Calculated properties

According to DFT-PBEsol, RbCl3 [R-3m, No. 166] has a static k value of 7.4.
According to DFT-PBEsol, MgCaC2N4 [R-3m, No. 166] has a static k value of 8.9.
According to SG4, KTaSe2 [P63/mmc] has a static k value of 12.7.
According to DFT-r2SCAN, NaH6PO6 [P212121] (at 7.5 GPa) has a static k value of 5.8.
According to DFT-PBEsol, Sr2AuO2I [R-3m] has a static k value of 8.7.
According to r²SCAN+D3(BJ)-ATM, Ca2Nb2O7 [P21] has a static k value of 34.0. Measurements on Ca2Nb2O7 (P21) find a static permittivity of 45 (298 K, approximate, at 50 MHz).
At the DFT-PBEsol level, OsLiCsO4 [I-4, No. 82] (remark: doubtful) shows a static k value of 5.6.
According to DFT-PBEsol, lithium metaplumbate [Cmc21, No. 36] (remark: doubtful) has a static k value of 10.5.
At the DFT-PBEsol level, zinc silicate [I-42d, No. 122] (under uniaxial strain of -3% in the [001] direction, other dimensions fixed) shows a static k value of 9.9. Experiment gives unstrained Zn2SiO4 (R-3) a static permittivity of 6.6 (polycrystal, millimetre-wave dielectric measurement).
At the DFT-r2SCAN level, LuSF [R-3m] (+1.12% shear strain between [0001] and [11-20]) shows a static k value of 13.5.
According to DFT-PBEsol, Zn5MgS6 [P3m1, No. 156] has a static k value of 8.6.
At the DFT-PBEsol level, rutile tin dioxide [P42/mnm, No. 136] (remark: doubtful) shows a static k value of 12.3. Experiment gives it a static permittivity of 14 (cassiterite, natural mineral grains).
At the DFT-PBEsol level, AlGaPAs [Pmm2, No. 25] (-2% equibiaxial strain in (001)) shows a static k value of 12.3.
At the DFT-PBEsol level, LaCN2Cl [P21/m, No. 11] (-2.4% equibiaxial strain in (001)) shows a static k value of 12.6.
According to DFT-PBEsol, ZnAlInO4 [R3m, No. 160] has a static k value of 9.9.
At the DFT-PBEsol level, PbMgSSe [P-6m2, No. 187] (+1.6% equibiaxial strain in (0001)) (remark: doubtful) shows a static k value of 37.6.